Within DFT-r2SCAN, AgTlV2O6 in C2/c is found to have a largest spin moment on one atom of 0.000 μB.

Pb2Si2Se3Te3 in Cm was studied in DFT (LDA), where its formation energy equals -0.15 eV/atom.

In the lab, unstrained Sr2TiO4 (I4/mmm) shows a density of 4.7 g/cm³. In the lab, unstrained Sr2TiO4 (tetragonal Ruddlesden-Popper n=1, I4/mmm) shows a = 3.89, c = 12.609 Å (ceramic, powder XRD). Ruddlesden-Popper strontium orthotitanate (uniaxial strain ∥ [100]: +2%) was studied in DFT-r2SCAN, where its lattice constant c equals 12.54 Å, its density equals 4.929 g/cm³, its mean distance to the nearest neighbour equals 2.111 Å, its shortest distance from O to its first shell of neighbours equals 1.941 Å, its longest distance from O to its first shell of neighbours equals 1.986 Å and its mean transverse strain equals -0.433 %.

Within DFT (LDA), Al7Ga2P3As6 in Cm (uniaxial strain ∥ [100]: -1.5%) is found to have a hole mass (harmonic mean over directions) of 0.231 m_e.